Computed values

Au3Y3Sb4 in No. 220 | r2SCAN+rVV10 | atomic volume 24.0 Å3/atom [measured: volume 23.66 Å³/atom (diffraction)]
FeNi15Sr16O48 in No. 8 | r2SCANh | atomic volume 12.0 Å3/atom
Li6Sr2Al in C2/m | r2SCAN+rVV10 | atomic volume 26.1 Å3/atom
BiPd2Sb in No. 187 | r2SCAN+rVV10 | atomic volume 21.3 Å3/atom
ScAlN2 in Pna21 | r²SCAN | atomic volume 12.1 Å3/atom
Ti7LaO16 in No. 71 | r2SCANh | atomic volume 11.1 Å3/atom
ZrTi2Ge in Cmcm | r2SCAN+rVV10 | atomic volume 17.9 Å3/atom
SnCd8Be7Ge16P32 in No. 82 | HSEsol | atomic volume 19.8 Å3/atom
InPtLi2 in No. 216 | r²SCAN | atomic volume 15.8 Å3/atom
UAs2 in P4/nmm | r2SCAN+rVV10 | atomic volume 21.6 Å3/atom [measured: volume 21.15 Å³/atom (diffraction)]
PtZr3N in No. 63 | r²SCAN | atomic volume 17.1 Å3/atom
Mo6LaSe4S4 in No. 1 | r2SCAN+rVV10 | atomic volume 19.8 Å3/atom
Sr5Pb3 in I4/mcm | r²SCAN | atomic volume 39.1 Å3/atom
CuBe2GaS4 in I-42m | r2SCAN+rVV10 | atomic volume 16.3 Å3/atom
BiNiO5As in No. 2 | r2SCAN+U | atomic volume 13.1 Å3/atom [measured: volume 12.98 Å³/atom (diffraction)]
Y17Zr6MoO36 in P1 | r²SCAN | atomic volume 14.4 Å3/atom